α-CsSnI3 in Pm-3m, cubic; WC; average volume per atom 47.6 Å³ per atom; vs measured: CsSnI3 (Pnma): volume 43.59 Å³/atom (300 K, diffraction)
PtPdSi2 in Pmn21, orthorhombic, +2% uniaxial deformation along [010]; PET-MAD-S 1.6 (machine-learned potential); average volume per atom 15.0 Å³ per atom
Ru2Pt in C2/c, monoclinic; PBE; average volume per atom 14.3 Å³ per atom
B2NP in Cm, monoclinic, (001) plane strained biaxially by +1.5%; MACE-MPA-0 (machine-learned potential); average volume per atom 9.0 Å³ per atom
ordered WS1.5Se0.5 in P3m1, trigonal; GFN1-xTB (tight binding); average volume per atom 17.4 Å³ per atom
GdTlIn8Se6 in I4/m, tetragonal; PBE+U; average volume per atom 29.6 Å³ per atom
β-Ta in P42/mnm, tetragonal; EAM (force field); average volume per atom 18.2 Å³ per atom; vs measured: Ta (P-421m): volume 18.34 Å³/atom (diffraction)
Co6Pd in C2/m, monoclinic, (001) plane strained biaxially by +1.2%; PET-OMat-S (machine-learned potential); average volume per atom 11.7 Å³ per atom
Si2GeO6 in C222, orthorhombic, (001) plane strained biaxially by +1%; PET-OMAD-S (machine-learned potential); average volume per atom 14.8 Å³ per atom
Nb2Ru4CuAl3 in Amm2, orthorhombic; r2SCAN; average volume per atom 14.3 Å³ per atom
FeSi2 in P6/mmm; PBEsol (remark: doubtful); average volume per atom 11.8 Å³ per atom; vs measured: FeSi2 (P4/mmm): volume 12.47 Å³/atom (diffraction)
eta2-AlCu in C2/m, monoclinic; r2SCAN; average volume per atom 13.7 Å³ per atom; vs measured: volume 14.03 Å³/atom (diffraction)
ordered NiSi0.25Ge0.75 in Pm, monoclinic, (001) plane strained biaxially by +2%; PBE; average volume per atom 13.6 Å³ per atom
wurtzite GaAs in P63mc; PBEsol; average volume per atom 22.7 Å³ per atom; vs measured: GaAs (F-43m): volume 22.59 Å³/atom (diffraction)
NaLi2F3 in P2/m, monoclinic; SevenNet-l3i5 (machine-learned potential); average volume per atom 10.1 Å³ per atom
ordered MnS0.5Te0.5 in R-3m, rhombohedral, +1.2% uniaxial deformation along [0001]; PBEsol; average volume per atom 18.1 Å³ per atom
rock salt LiCl, -1% uniaxial deformation along [111]; r2SCAN (remark: doubtful); average volume per atom 16.7 Å³ per atom; vs measured: unstrained LiCl (Fm-3m): volume 17.00 Å³/atom (diffraction)
Y2HfGeO7 in Cm, monoclinic; r2SCAN; average volume per atom 12.4 Å³ per atom
CoNi3Si8 in Pm-3m, cubic, (001) plane strained biaxially by -1.5%; PBEsol; average volume per atom 12.6 Å³ per atom
MoCoAl10 in R-3, rhombohedral, (0001) plane strained biaxially by +0.8%; LDA; average volume per atom 14.5 Å³ per atom
ordered Al0.5Ga0.5VSe4 in C2, monoclinic, (001) plane strained biaxially by -1.5%; CHGNet 0.3.0 (machine-learned potential) (remark: doubtful: it relaxed to a cell whose proportions differ from the given one's by over 8%); average volume per atom 28.2 Å³ per atom
BiFeO2S in P4mm; PBE; average volume per atom 16.5 Å³ per atom
Zn2SeTe in R3m; PBEsol; average volume per atom 25.1 Å³ per atom
Hg3SeTe2 in P3m1, trigonal; PET-OMAD-S (machine-learned potential); average volume per atom 32.7 Å³ per atom